DFT results

tetragonal Ta2V2WRu [P4mm, #99]; r²SCAN+SOC; volume 15.2 Å³/atom
rhombohedral ordered Mg0.5Cd0.5S [R3m, #160], at 1.5 GPa; HSE; calculated smallest direct gap 3.040 eV
BaCaNi2Si2 [P4mm]; HSE; volume 23.1 Å³/atom
trigonal In5GaP6 [P3m1, #156]; LDA (remark: doubtful: the gap is so narrow that the bands may be inverted); mean electron mass 0.04 m_e
monoclinic Ag2HgSiOTe3 [Cm, #8]; HSE; mean distance from the O site to its first shell of neighbours 1.576 Å
monoclinic Y2ZrC2N [C2/m, #12]; r²SCAN; density 5.793 g/cm³; mean distance to the nearest neighbour 2.404 Å; lattice constant a 18.23 Å; lattice constant b 3.433 Å; lattice constant c 5.945 Å; β of the conventional cell 108.9 °
rhombohedral Pb2BiNbO6 [R3, #146]; rVV10; mean electron mass 0.86 m_e
β-GeTe; rVV10; energy of formation -0.10 eV/atom; vs lab value: GeTe (R3m): formation enthalpy -49.6 kJ/mol (at 298 K)
hexagonal diamond Si [P63/mmc, #194], -1% biaxial strain in the (11-20) plane; QSGW; calculated band gap 0.79 eV; vs lab value: unstrained Si (4-layer polytype, P63/mmc): band gap 1.2 eV (optical transmission)
tetragonal Cs5AuO2Se [P4/mmm, #123]; r²SCAN+D4; mean electronic relative permittivity 3.387; long-wavelength refractive index (mean over directions) 1.840
tetragonal CoPd8 [I4/mmm, #139]; PET-OMat-S (machine-learned potential); energy of formation 0.00 eV/atom
orthorhombic CdP2; r²SCAN; lowest optical phonon at the zone centre (negative if imaginary) 57.27 cm⁻¹; mean lattice thermal conductivity at 300 K 9.287 W/(m K); mean lattice thermal conductivity at 300 K with a single isotope of each element 9.475 W/(m K); vs lab value: CdP2 (P43212): thermal conductivity 15 W/(m K) (single crystal, 300 K)
tetragonal ScRhAu2 [P4/mmm, #123]; r²SCAN; lattice constant a 3.958 Å; lattice constant c 4.222 Å; density 13.60 g/cm³; mean distance to the nearest neighbour 2.799 Å
tetragonal AgAuCuPSe4 [I-4, #82]; MACE-MPA-0 (machine-learned potential); energy of formation -0.08 eV/atom
trigonal Hf2Ti3N4 [P-3m1, #164]; SevenNet-0 (machine-learned potential) (remark: without LO-TO splitting); top optical phonon 515 cm-1
triclinic MgAs4O8 [P-1, #2]; GGA-PBEsol (remark: doubtful: two programs disagree under PBEsol); calculated band gap 1.32 eV
orthorhombic CoB [Cmcm, #63]; TPSS; volume 7.6 Å³/atom; vs lab value: CoB (Pnma): volume 7.86 Å³/atom (diffraction)
BFCl2 [Cmcm]; r²SCAN+D3(BJ) (remark: without LO-TO splitting); top optical phonon 1280 cm-1
trigonal NbZrC [P3m1, #156]; optB88-vdW (remark: doubtful: it includes the strain energy of another functional's geometry); energy of formation -0.57 eV/atom
omega-Ta; r²SCAN; density 16.34 g/cm³; mean distance to the nearest neighbour 2.710 Å; lattice constant a 4.848 Å; lattice constant c 2.710 Å; mean distance from the Ta site to its first shell of neighbours 2.991 Å; vs lab value: Ta (Im-3m): density 16.6 g/cm³ (bulk)
trigonal ordered Cd0.75Zn0.25S0.5Te0.5 [P3m1, #156]; TASK; hole mass (harmonic mean over directions) 0.392 m_e
GaAl2N3 [P63mc], +0.5% biaxial strain in the (0001) plane; SCAN+rVV10; volume 10.7 Å³/atom
tetragonal ordered MgSe0.5Te0.5 [P4/mmm, #123]; MGGAC; calculated band gap 1.83 eV
ZrAuCuAl [F-43m]; HISS; volume 16.6 Å³/atom
trigonal BeCd3SeTe3 [P3m1, #156]; HSE; calculated band gap 1.43 eV
tetragonal RuNi8 [I4/mmm, #139]; HSE; volume 11.6 Å³/atom
In4Al2AsSb5 [P3m1]; r²SCAN+D3(BJ) (remark: doubtful: the gap is so narrow that the bands may be crossed or inverted); calculated band gap 0.04 eV
cubic RhAsSe [P213, #198], -0.75% biaxial strain in the (111) plane; MN12-SX; calculated smallest direct gap 2.268 eV
orthorhombic Sc2Se2Te [Immm, #71], +1.5% biaxial strain in the (100) plane; r²SCAN; energy relative to the unstrained cell 3.827 meV/atom; mean in-plane stress, positive in tension 1.544 GPa
InAl3BN5 [R3m]; r²SCAN; hole mass (harmonic mean over directions) 0.736 m_e
KAgSe [P63/mmc]; GGA-PBEsol; volume 26.7 Å³/atom; vs lab value: KAgSe (P4/nmm): volume 25.84 Å³/atom (diffraction)
Mg6La4AgAu [Fmm2]; SevenNet-l3i5 (machine-learned potential) (remark: doubtful: it relaxed to a cell whose proportions differ from the given one's by over 8%); lowest optical phonon at the zone centre (negative if imaginary) -49.61 cm⁻¹